Computed values

Formula; Space group; System; Functional; Remark; Result; experimental value
Mg3ZnO4; C2/m; under biaxial strain of +1.5% in the (001) plane; DFT-PBE; -; softest optical mode frequency at q = 0 (negative if unstable) 127.6 1/cm; -
Na5Cl4Br; R-3m; -2.25% biaxial strain in the (0001) plane, other dimensions held; DFT-PBEsol; -; ε(0) 5.5; -
zinc-blende niobium mononitride; F-43m; -; SevenNet-l3i5 (machine-learned potential); -; enthalpy of formation -0.69 eV per atom; NbN (hexagonal): formation enthalpy = -55.9 kcal/mol (298 K)
Sr3HfMn2O9; P4mm; -0.75% biaxial strain in the (001) plane; DFT (LDA); -; "D(E) averaged from about 0.4 eV below to about 0.4 eV above EF 0.375 states/eV per atom; maximum local spin moment 2.571 Bohr magnetons"; -
GeSi2C3; P3m1; -; DFT (LDA); doubtful: it includes the strain energy of another functional's geometry; enthalpy of formation 0.54 eV per atom; -
SnO (stannous oxide); -; atomically thin sheet; DFT-PBEsol; -; electron affinity 2.45 eV; -
Mg2AsBr; R3m; -; DFT (LDA); without LO-TO splitting; highest-frequency Γ mode without LO–TO splitting 339 1/cm; -
LuAl2N3; Immm; -; MACE-MPA-0 (machine-learned potential); -; average volume per atom 10.2 Å³ per atom; -
AuIn2Sn2; C2/c; -; DFT-r2SCAN; -; D(E) averaged from about 0.2 eV below to about 0.2 eV above EF 0.408 states/eV per atom; -
RbK5Br6; C2/m; -; PBE0; -; calculated bandgap 6.38 eV; -
Zn2Ga2O5; P63/mmc; -; SevenNet-l3i5 (machine-learned potential); -; elastic tensor component C44 45.16 GPa; -
Ca2AgSn; Amm2; uniaxial strain ε = -1.6% along [001]; PET-OMAD-S (machine-learned potential); -; average volume per atom 26.9 Å³ per atom; -
SnZnO2; P4mm; -; vdW-DF2; doubtful; reciprocal of the direction-averaged inverse hole effective mass 1.236 m_e; -
ZnTe; F-43m; -; LDA (VWN); -; calculated minimum direct band gap 0.986 eV; band gap = 2.25 eV (zinc blende)
La2LuInO6; R3; -; MACE-MPA-0 (machine-learned potential); -; average volume per atom 15.5 Å³ per atom; -
SnO2 (stannic oxide); P42/nmc; -; PW91; -; calculated bandgap 0.88 eV; SnO2 (P42/mnm): band gap = 3.6 eV (300 K, optical)
L12 yttrium trialuminide; Pm-3m; -; MACE-MPA-0 (machine-learned potential); -; bulk modulus 74 GPa; -
rutile nickel difluoride; -; -; DFT-r2SCAN; -; "Hill shear modulus 42.55 GPa; E_VRH 115.1 GPa; maximum local spin moment 1.739 Bohr magnetons; VRH Poisson's ratio 0.352; speed of sound (longitudinal, polycrystalline) 6.199 km/s"; shear modulus = 45.2 GPa (single crystal, Voigt-Reuss-Hill average of measured single-crystal constants), ordered moment = 2 μB (tetragonal, for Ni, 23 K), Poisson's ratio = 0.331 (rutile, 300 K, Hill average from single-crystal elastic constants, ultrasonic pulse), longitudinal speed of sound = 6.147 km/s (rutile, 300 K, isotropic Hill average from single-crystal elastic constants, ultrasonic pulse)
Hf4VCN4; R3m; -; SevenNet-l3i5 (machine-learned potential); -; softest optical mode frequency at q = 0 (negative if unstable) 61.82 1/cm; -
BiSbSe3; R3m; under biaxial strain of +1% in the (0001) plane; DFT (LDA); -; "total energy per atom referenced to zero strain 1.510 meV per atom; average in-plane normal stress (+ tensile, − compressive) 0.881 GPa"; -
Co2GaAl; P4/mmm; uniaxial [110] strain of +3%, laterally clamped; DFT-PBEsol; -; "average distance from each atom to its closest neighbor 2.450 Å; d_min(Ga–first shell) 2.448 Å; maximum distance from Ga to its first-shell neighbors 2.498 Å"; -
AgIn2Sn; R3m; -; SevenNet-l3i5 (machine-learned potential); -; softest optical mode frequency at q = 0 (negative if unstable) 11.00 1/cm; -
Ag2HgO2; I4/mmm; fixed K2HgO2 cell; DFT-PBE; doubtful; D(E) averaged from about 0.2 eV below to about 0.2 eV above EF 0.207 states/eV per atom; -
rutile vanadium dioxide; -; uniaxial strain ε = +2% along [001]; r2SCAN+rVV10; -; calculated bandgap 0.00 eV; unstrained VO2 (monoclinic M1, P21/c): band gap = 0.6 eV
MgCdW2O8; P2; uniaxial strain ε = +3.6% along [001]; MS2; doubtful; reciprocal of the direction-averaged inverse hole effective mass 1.827 m_e; -
TaMo3S7Te; Cm; under biaxial strain of -1.5% in the (100) plane, other dimensions fixed; PBE+D3(BJ); doubtful; D(E) averaged from about 0.4 eV below to about 0.4 eV above EF 0.275 states/eV per atom; -
Ga2AlInSb4; Pmm2; uniaxial strain ε = +3% along [010]; DFT-PBE; doubtful; total energy per atom referenced to zero strain 5.511 meV per atom; -
rock-salt LaP; Fm-3m; -1.2% biaxial strain in the (001) plane; RPBE; -; softest optical mode frequency at q = 0 (negative if unstable) 130.7 1/cm; -
rock-salt zirconium mononitride; -; uniaxial [111] strain of +3%, laterally clamped; PET-OMat-S (machine-learned potential); -; softest optical mode frequency at q = 0 (negative if unstable) 433.2 1/cm; -
CdSnO2; P4mm; fixed CaSnO2 cell; PBE0@PBE; doubtful: the step to a band edge, which was taken from another method's bands, may not hold here; calculated bandgap 1.72 eV; -
FeCoPtNi; Pmmm; uniaxial strain ε = +1.6% along [001]; PET-OMat-S (machine-learned potential); -; average volume per atom 12.5 Å³ per atom; -
β-tin(IV) nitride; -; -; DFT-PBEsol; -; "Hill shear modulus 31.36 GPa; E_VRH 86.23 GPa; elastic tensor component C11 142.8 GPa; elastic tensor component C12 108.8 GPa; elastic tensor component C13 71.45 GPa; elastic tensor component C33 257.6 GPa"; Sn3N4 (γ, spinel, Fd-3m): shear modulus = 64 GPa (nanoindentation)